With TPSSh, we obtain for LuPb2SbO6 (space group C2/m) a calculated width of the largest electronic gap close to E_F of 3.066 eV and a calculated ε(lowest unoccupied) − ε(highest occupied) of 3.066 eV.
With B1WC, we obtain for Ge substituting for Ti in cubic TiS2 (space group Fd-3m) (1 in 16) (remark: doubtful) a calculated width of the largest electronic gap close to E_F of 0.421 eV and a calculated ε(lowest unoccupied) − ε(highest occupied) of 0.421 eV. Measurements on undoped TiS2 (CdI2 type, P-3m1) find a band gap of 0.3 eV (single crystal).
With DSH, we obtain for monoclinic ordered Hf0.25Zr0.75S1.5Se0.5 (space group P2/m) a calculated width of the largest electronic gap close to E_F of 1.423 eV and a calculated ε(lowest unoccupied) − ε(highest occupied) of 1.423 eV.
Calculations on a neutral Sr vacancy (next to 4 S and 2 Se) in Sr5SSe4 (space group I4/mmm) (30-atom cell) with DSH (remark: doubtful: the moment doesn't fit the electron count, so bands are partly filled on this k-mesh) yield a calculated width of the largest electronic gap close to E_F of 2.133 eV, a calculated ε(lowest unoccupied) − ε(highest occupied) of 0.000 eV, a total spin magnetic moment of the cell of 1.75 μ_B and a highest spin moment of any atom of 0.826 μ_B.
Calculations on Ag substituting for Ti in ramsdellite TiO2 (space group Pnma) (1 in 8) with mTASK (remark: doubtful) yield a calculated width of the largest electronic gap close to E_F of 1.568 eV. As measured, undoped TiO2 (phase not stated) has a band gap of 3.0 eV (bulk).
With RS-DDH, we obtain for monoclinic Ga2Ti2O7 (space group P21/c) a calculated width of the largest electronic gap close to E_F of 6.060 eV and a calculated ε(lowest unoccupied) − ε(highest occupied) of 6.060 eV.
Calculations on a Si dopant on a Ge site (SiGe) in rhombohedral GeSb2Te4 (space group R3m) (1/4 substitution) with optB88-vdW yield a calculated width of the largest electronic gap close to E_F of 0.258 eV and a calculated ε(lowest unoccupied) − ε(highest occupied) of 0.258 eV.
With DD-r²SCANH, we obtain for Ca3TeO6 (space group P21/c) a calculated width of the largest electronic gap close to E_F of 7.122 eV and a calculated ε(lowest unoccupied) − ε(highest occupied) of 7.122 eV.
Calculations on Ga substituting for Al in AlF3 (space group Pm-3m) (1 in 16) with vdW-DF-cx yield a calculated width of the largest electronic gap close to E_F of 7.362 eV and a calculated ε(lowest unoccupied) − ε(highest occupied) of 7.362 eV. Measurements on undoped AlF3 (R-3c) find a band gap of 11.0 eV (approximate value).
With AK13, we obtain for a neutral S vacancy (site 1 of 3) in Pb3SnS4 (space group Pmn21) (32-atom cell) a calculated width of the largest electronic gap close to E_F of 1.105 eV and a calculated ε(lowest unoccupied) − ε(highest occupied) of 1.105 eV.
With r²SCAN+rVV10, we obtain for a W dopant on a Te site (WTe) in paratellurite (TeO2) (1/8 substitution) a calculated width of the largest electronic gap close to E_F of 1.438 eV and a calculated ε(lowest unoccupied) − ε(highest occupied) of 0.208 eV. When undoped TeO2 (α, P41212) is measured, the optical gap is 3.75 eV.
Calculations on orthorhombic Na2AuCoO4 (space group Amm2) with HSE06 (remark: not the ground state) yield a calculated width of the largest electronic gap close to E_F of 3.004 eV, a calculated ε(lowest unoccupied) − ε(highest occupied) of 3.004 eV and a highest spin moment of any atom of 1.795 μ_B.
Calculations on Fe substituting for Zn in ZnMoO4 (space group P2/c) (1 in 4) with HISS yield a calculated width of the largest electronic gap close to E_F of 2.671 eV, a calculated ε(lowest unoccupied) − ε(highest occupied) of 2.671 eV, a total spin magnetic moment of the cell of 4 μ_B and a highest spin moment of any atom of 3.594 μ_B. As measured, undoped ZnMoO4 (P2/c) has a band gap of 3.17 eV (powder, diffuse reflectance).
Calculations on a Cs dopant on a K site (CsK) in orthorhombic K2Te3 (space group Pnma) (1/24 substitution) with LDA yield a calculated width of the largest electronic gap close to E_F of 0.508 eV and a calculated ε(lowest unoccupied) − ε(highest occupied) of 0.508 eV.
Calculations on a neutral missing O atom (VO) (site 2 of 4) in tavorite LiNiSO4F (32-atom supercell) with PBEsol (remark: doubtful) yield a calculated width of the largest electronic gap close to E_F of 2.508 eV.
Calculations on a Zn dopant on a S site (ZnS) in orthorhombic InS (space group Pnnm) (1/16 substitution) with HSE06 yield a calculated width of the largest electronic gap close to E_F of 0.219 eV and a calculated ε(lowest unoccupied) − ε(highest occupied) of 0.000 eV. Experiment gives undoped InS (orthorhombic, Pnnm) a band gap of 1.9 eV.